First-principles data

Q: What does LDA+U give for VCrO2Cl2 in Pmm2?
A: The magnetic moment is 0.83 Bohr magnetons per atom.

Q: What does rev-vdW-DF2 give for antimony incorporated on the selenium sublattice (site 1 of 2) in W3MoS4Se4 in Pmm2 (1 in 8)?
A: The lattice parameter a is 3.233 Å, the cell length b is 12.94 Å, the c is 5.601 Å, the average distance from the dopant site to its 3 nearest neighbors is 2.787 Å and the per-atom volume change ΔV/V0 is 1.609 %.

Task: estimate the PBEsol result for a substitutional copper dopant in hcp Ni (6.25% Cu).
Answer: density of states within about 0.4 eV of the Fermi energy 1.586 states/eV per atom, spin polarization around the Fermi energy -66.86 %, total spin moment per cell 9.057 μ_B and maximum spin magnetic moment on a single atom 0.659 μ_B

Task: estimate the PET-OMat-S (machine-learned potential) result for neutral antisite arsenic on the nickel sublattice (next to 3 As and 3 Se) in Ni4As3Se5 in R3 (24-atom cell, from the pure elements).
Answer: E_f 1.68 eV

Task: estimate the PBE+D3(BJ) result for a (11-20)-oriented surface of Ga2CO in P3m1 (8.3 Å film) (remark: doubtful).
Answer: density of states within about 0.2 eV of the Fermi energy 0.116 states/eV per atom

Task: estimate the PBE result for a (11-20)-oriented surface of CoNiSi4 in R-3m (7.5 Å film) (remark: doubtful: it includes the strain energy of another functional's geometry).
Answer: surface energy σ 1.45 J/m^2

Q: What does PBEsol give for FeAlF5 in Immm?
A: The mean atomic volume is 11.9 Å³/atom.
As measured, it has a volume of 11.71 Å³/atom (diffraction).

Q: What does PBE give for the (11-20) surface of GeS in R3m (9.4 Å film)?
A: The calculated energy band gap is 0.96 eV.
As measured, bulk GeS (Pnma) has a band gap of 1.59 eV (single crystal, room-temperature absorption).

Task: estimate the r2SCAN result for cadmium incorporated on the magnesium sublattice (site 1 of 2) in ordered Mg0.6Zn0.4O in I4/mmm (1 in 15).
Answer: lattice parameter a 3.011 Å, c 21.27 Å, average distance from the dopant site to its 6 nearest neighbors 2.246 Å and per-atom volume change ΔV/V0 1.741 %

Q: What does r2SCAN give for a neutral indium vacancy (site 1 of 4) in In3P2As in Pmm2 (24-atom cell) (remark: doubtful: the moment doesn't fit the electron count, so bands are partly filled on this k-mesh)?
A: The calculated largest spacing between adjacent energy levels near the Fermi level is 0.243 eV and the calculated E_gap (HOMO-LUMO) is 0.000 eV.

Task: estimate the PBE result for Cu3Sn in P63/mmc.
Answer: mean atomic volume 14.6 Å³/atom
Experiment gives Cu3Sn (Cmcm) a volume of 14.29 Å³/atom (293 K, diffraction).

Q: What does PBEsol give for the (11-20) surface of TiNb4AlC2 in P-6m2 (6.1 Å film)?
A: The surface energy σ is 2.82 J/m^2.

Q: What does LDA give for a (0001)-oriented surface of C40 TaSi2 in P6222 (4.4 Å film)?
A: The density of states within about 0.2 eV of the Fermi energy is 0.614 states/eV per atom.

Task: estimate the vdW-DF result for a (10-10)-oriented surface of Sc2AlN3 in P-3m1 (8.0 Å film).
Answer: E_vac − E_CBM 2.93 eV

Task: estimate the LDA result for carbon incorporated on the nitrogen sublattice (site 1 of 8) in ordered Ge0.5Si2.5N4 in Pm (1 in 24).
Answer: lattice parameter a 7.695 Å, cell length b 2.923 Å, c 7.718 Å, average distance from the dopant site to its 3 nearest neighbors 1.802 Å and per-atom volume change ΔV/V0 0.952 %

Q: What does PBE+D3 give for neutral antisite cadmium on the zinc sublattice (site 3 of 4) in Cd2Zn2S3Se in P3m1 (48-atom cell)?
A: The calculated largest spacing between adjacent energy levels near the Fermi level is 0.888 eV and the calculated E_gap (HOMO-LUMO) is 0.888 eV.